Compound & Space group & Case & Theory & Volume [Å³ per atom] & observed \\
\hline
CsKMgPb & Ama2 & - & PBEsol & 43.2 & - \\
rhombohedral Mo$_{3}$S$_{4}$ & R$\bar{3}$, No. 148 & 6 GPa & PBEsol & 17.5 & Mo3S4 (R-3) at ambient pressure: volume 18.99 Å³/atom (diffraction) \\
rhombohedral RaSnH$_{6}$ & R$\bar{3}$, No. 148 & - & PBEsol & 12.8 & - \\
monoclinic Na$_{2}$LaYTe$_{4}$ & P2/m, No. 10 & - & SevenNet-0 (machine-learned potential) & 33.2 & - \\
tetragonal ScNi$_{5}$In$_{2}$ & I4/mmm, No. 139 & - & PBEsol & 13.6 & - \\
Mg2Zn2STe3 & R3m & - & HSE06 & 28.8 & - \\
tetragonal Rb$_{2}$GeBr$_{2}$I$_{2}$ & I4/mmm, No. 139 & (001) plane strained biaxially by -2% & PET-OMat-S (machine-learned potential) & 40.2 & - \\
monoclinic Ga$_{2}$Al$_{8}$P$_{4}$Sb$_{5}$As & C2, No. 5 & - & HSE06 & 24.8 & - \\